Simulation summary

## Sr2Cu3O4Cl2 [I4/mmm, #139]
r²SCAN results
√⟨u_c²⟩ of Sr at 298 K: 0.104 angstrom
r.m.s. amplitude of thermal vibration of Sr transverse to the c-axis at T = 298 K: 0.093 angstrom
√⟨u_c²⟩ of Cu at 298 K: 0.130 angstrom
r.m.s. amplitude of thermal vibration of Cu transverse to the c-axis at T = 298 K: 0.064 angstrom
√⟨u_c²⟩ of O at 298 K: 0.147 angstrom
r.m.s. amplitude of thermal vibration of O transverse to the c-axis at T = 298 K: 0.074 angstrom

## ordered Mg0.4Cd0.2Zn0.4Se [Imm2, #44], electron carriers
r2SCAN + spin-orbit coupling results
Seebeck coefficient α for a doping density of 1e+18/cm³ at 300 K: -265 μV/K
Seebeck coefficient α for a doping density of 1e+19/cm³ at 300 K: -101 μV/K
Seebeck coefficient α for a doping density of 1e+20/cm³ at 300 K: -27 μV/K

## thallium indium sulfide (TlIn3S5) [C2/m, #12], p-type carriers
HSE06 + spin-orbit coupling results
Seebeck coefficient α for a doping density of 1e+18/cm³ at 900 K: 744 μV/K
Seebeck coefficient α for a doping density of 1e+19/cm³ at 900 K: 546 μV/K
Seebeck coefficient α for a doping density of 1e+20/cm³ at 900 K: 350 μV/K
Seebeck coefficient α for a doping density of 1e+21/cm³ at 900 K: 174 μV/K

## ZrSi2O6 [C2/c]
r²SCAN results
remark: without LO-TO splitting
highest phonon wavenumber at q = 0 (without LO–TO splitting): 1110 cm-1

## C40 TaSi2 [P6422, #181]
r²SCAN results
λ_e-ph: 0.38
proportion of the total e-ph coupling strength λ carried by the three lowest-lying branches: 31 %
superconducting transition temperature: 0.27 K
anisotropic T_c: 0.29 K
McMillan superconducting critical temperature: 0.32 K
Allen-Dynes superconducting critical temperature: 0.32 K
experiment: superconducting temperature 0.35 K (on a single crystal)

## plutonium ruthenium silicide (PuRu2Si2) [I4/mmm, #139]
r²SCAN results
total magnetic moment per atom: 0.00 μB per atom

## niobium ruthenium germanide (Nb2Ru3Ge2) [R3m, #160], electron carriers
HSE06 + spin-orbit coupling results
Seebeck coefficient α for a doping density of 1e+18/cm³ at 900 K: -262 μV/K
Seebeck coefficient α for a doping density of 1e+19/cm³ at 900 K: -375 μV/K
Seebeck coefficient α for a doping density of 1e+20/cm³ at 900 K: -204 μV/K
Seebeck coefficient α for a doping density of 1e+21/cm³ at 900 K: -66 μV/K

## ordered Ba0.75Sr0.25O [Pm-3m, #221], electron carriers
HSE06 + spin-orbit coupling results
Seebeck coefficient α for a doping density of 1e+18/cm³ at 900 K: -658 μV/K
Seebeck coefficient α for a doping density of 1e+19/cm³ at 900 K: -460 μV/K
Seebeck coefficient α for a doping density of 1e+20/cm³ at 900 K: -265 μV/K
Seebeck coefficient α for a doping density of 1e+21/cm³ at 900 K: -99 μV/K